DFT results

[GW (G0W0 from PBE)] NbFeSb [F-43m]: theoretical band gap = 0.3 eV [observed: band gap 0.51 eV (at an unstated temperature, from high-temperature transport measurements)]
[GW (G0W0 from PBE)] GaAlO3 [#160], +0.5% (0001) biaxial strain: theoretical band gap = 3.9 eV [observed: GaAlO3 (alloy, R-3c): band gap 6.45 eV (film, XPS energy-loss onset)]
[DFT-r2SCAN] TiSiC2 [#156], under uniaxial strain of +2.25% in the [11-20] direction, other dimensions fixed (remark: doubtful: the k-points may have missed a band edge, or a crossing of bands): theoretical band gap = 1.3 eV
[DFT-r2SCAN] rhombohedral barium titanium oxide: theoretical band gap = 2.7 eV [observed: BaTiO3 (tetragonal, P4mm): band gap 3.3 eV]
[DFT-HSE06] alpha-NiS [P63/mmc]: theoretical band gap = 0.0 eV [observed: band gap 0.15 eV (hexagonal NiAs-type, low-temperature phase, single crystal, optical reflectivity)]
[GW (G0W0 from PBE)] ordered Sc0.5In0.5N [#123]: theoretical band gap = 1.2 eV
[DFT-PBEsol] cubic perovskite caesium calcium bromide: theoretical band gap = 4.4 eV
[DFT (LDA)] ordered ZnSe0.5Te0.5 [#115]: theoretical band gap = 0.9 eV [observed: ZnSe0.5Te0.5 (alloy, F-43m): band gap 2.12 eV]
[HSE06@PBE] cubic diamond (carbon): theoretical band gap = 5.3 eV [observed: band gap 5.47 eV (diamond)]
[vdW-DF-cx] Al3PAs2 [#119]: theoretical band gap = 1.5 eV
[revPBE] L12 Pt3Sn, 2 GPa: theoretical band gap = 0.0 eV
[DFT-r2SCAN] AgScO2 [#194], keeping the AgGaO2 lattice: theoretical band gap = 2.3 eV [observed: unstrained AgScO2 (R-3m): optical gap 3.8 eV (powder, diffuse reflectance)]